Calculated properties

r2SCAN+rVV10 predicts that Hf3GaGe3SiTe in I-4m2 has an elastic shear modulus of 59 GPa and a modulus of elasticity in tension of 140 GPa.
r²SCAN gives Co8N in Fm-3m an elastic shear modulus of 100 GPa and a modulus of elasticity in tension of 261 GPa.
r²SCAN gives Na2O2 in P-62m an elastic shear modulus of 35 GPa and a modulus of elasticity in tension of 88 GPa.
r²SCAN predicts that GaAsO4 in C222_1 has an elastic shear modulus of 21 GPa and a modulus of elasticity in tension of 46 GPa.
r²SCAN predicts that π-SmBO3 in C2/c has an elastic shear modulus of 96 GPa and a modulus of elasticity in tension of 242 GPa.
r²SCAN gives CsNi3Sc12Ge3Te12 in P-62m an elastic shear modulus of 16 GPa and a modulus of elasticity in tension of 41 GPa.
r²SCAN predicts that Zr5N6 in P-3m1 has an elastic shear modulus of 100 GPa and a modulus of elasticity in tension of 263 GPa.
r2SCAN+rVV10 predicts that CsC7Bi3 in Pc has an elastic shear modulus of 32 GPa and a modulus of elasticity in tension of 79 GPa.
r2SCAN+rVV10 predicts that MgCuGaSn3As6 in P-42m has an elastic shear modulus of 31 GPa and a modulus of elasticity in tension of 80 GPa.
r2SCAN+rVV10 gives Hg7SnAs4I6 in P213 an elastic shear modulus of 12 GPa and a modulus of elasticity in tension of 33 GPa.
r²SCAN predicts that Ni2IrPd7 in P4/mmm has an elastic shear modulus of 67 GPa and a modulus of elasticity in tension of 181 GPa.
r2SCAN+rVV10 gives Cd3I5 in C2/m an elastic shear modulus of 9 GPa and a modulus of elasticity in tension of 22 GPa.
r2SCAN+rVV10 predicts that Y2HfS5 in Pnma has an elastic shear modulus of 52 GPa and a modulus of elasticity in tension of 131 GPa.
r2SCAN+U+rVV10 predicts that Mn13V2O30 in R-3 has an elastic shear modulus of 34 GPa and a modulus of elasticity in tension of 86 GPa.
r²SCAN gives MoSb2O8 in P2_1 an elastic shear modulus of 77 GPa and a modulus of elasticity in tension of 185 GPa.
r²SCAN predicts that CsSc3ZrS6 in P2_1/m has an elastic shear modulus of 22 GPa and a modulus of elasticity in tension of 56 GPa.
r²SCAN gives Co8Se3S13 in R3 an elastic shear modulus of 61 GPa and a modulus of elasticity in tension of 154 GPa.
r2SCAN+rVV10 predicts that Li4RhH5 in I4/m has an elastic shear modulus of 40 GPa and a modulus of elasticity in tension of 95 GPa.
r²SCAN gives LiMoO3 in R3c an elastic shear modulus of 101 GPa and a modulus of elasticity in tension of 244 GPa.
r²SCAN predicts that Ti5N4 in P-3m1 has an elastic shear modulus of 148 GPa and a modulus of elasticity in tension of 371 GPa. As measured, TiN0.8 (alloy, Fm-3m) has a Young's modulus of 408 GPa (film, 298 K, approximate composition, 5 um magnetron-sputtered coating on steel, nanoindentation).
r²SCAN predicts that NaTi6Ta4V3NS25 in P3 has an elastic shear modulus of 15 GPa and a modulus of elasticity in tension of 37 GPa.
r²SCAN predicts that Sr5GdMg6O12 in P2_1/m has an elastic shear modulus of 67 GPa and a modulus of elasticity in tension of 167 GPa.
r²SCAN predicts that Ir16ZnAl15 in Fm-3m has an elastic shear modulus of 136 GPa and a modulus of elasticity in tension of 347 GPa.
r²SCAN predicts that FeSi in Pnma has an elastic shear modulus of 95 GPa and a modulus of elasticity in tension of 238 GPa. When FeSi (P213) is measured, the shear modulus is 116.5 GPa (ultrasonic interferometry with synchrotron X-rays) and the Young's modulus is 310 GPa.